Computed values

Crystal	Space group	Theory	Remark	Result	experimental value
Lu6O11Sr2	C2/m	HSE06	-	calculated least direct gap 4.86 eV	-
AgBaErS3	C2/m	HSE06	4f levels left out	calculated least direct gap 1.81 eV	-
TlAuSe	Cmcm	HSE06	-	calculated least direct gap 1.06 eV	-
Rb2LaIBr4	R-3m	HSEsol	-	calculated least direct gap 4.53 eV; density 4.02 g/cm³; energy above competing phases 41 meV/atom	-
CsF3Pd	I4/mcm	HSE06	-	calculated least direct gap 1.37 eV	-
Ba2CuO4Pd	P2_1/m	r2SCAN	-	calculated least direct gap 0.65 eV	-
K2Se3Sn	P-1	HSE06	-	calculated least direct gap 2.68 eV; density 3.44 g/cm³; energy above competing phases 7 meV/atom	density = 3.53 g/cm³ (triclinic, single crystal, calculated from X-ray cell)
As2S	I212121	HSE06	-	calculated least direct gap 1.26 eV	-
Rb2(OH)2·H2O	Pm	HSE06	-	calculated least direct gap 4.87 eV	-
SrCa2MoO6	P-1	r2SCANh	-	calculated least direct gap 3.76 eV; density 4.14 g/cm³; energy above competing phases 58 meV/atom	-
Rb2SrCaF6	Fm-3m	PBE	-	calculated least direct gap 6.03 eV	-
GaAlTe2	Pna21	HSE06	-	calculated least direct gap 1.62 eV	-
Cu3LuS3	R-3	HSE06	-	calculated least direct gap 2.51 eV	Cu3LuS3 (trigonal, P-3): band gap = 1.5 eV (thermal gap from conductivity)
Cu2Li4S3	Cmcm	HSE06	-	calculated least direct gap 3.10 eV	-
Ba2H5Rh	Pmn2_1	HSE06	-	calculated least direct gap 1.37 eV	-
Ca3N2	P-3m1	HSE06	-	calculated least direct gap 3.04 eV	Ca3N2 (α, anti-bixbyite, Ia-3): band gap = 1.55 eV
BaNa2SnTe4	I-42m	HSEsol	-	calculated least direct gap 1.14 eV; density 5.16 g/cm³; energy above competing phases -13 meV/atom	-
Ca3Fe2I2O5	I4/mmm	HSE06	-	calculated least direct gap 3.17 eV	-
cubic perovskite CdF3K	-	PBE0	-	calculated least direct gap 7.71 eV; density 4.03 g/cm³; energy above competing phases 24 meV/atom	-
NaLiAl2Se4	I-4	HSEsol	-	calculated least direct gap 3.89 eV; density 3.38 g/cm³; energy above competing phases 18 meV/atom	-
BaMn2Sb2	I4/mmm	r2SCAN+rVV10	-	calculated least direct gap 0.71 eV	band gap = 0.41 eV (tetragonal ThCr2Si2-type, four-probe electrical resistivity)
HgS2Se	C2	HSE06	-	calculated least direct gap 2.18 eV	-
S4Y2Zn thiospinel	-	HSE06	-	calculated least direct gap 1.67 eV; density 3.72 g/cm³; energy above competing phases 56 meV/atom	-
CdO8ThV2	I-4m2	HSE06	-	calculated least direct gap 4.62 eV	-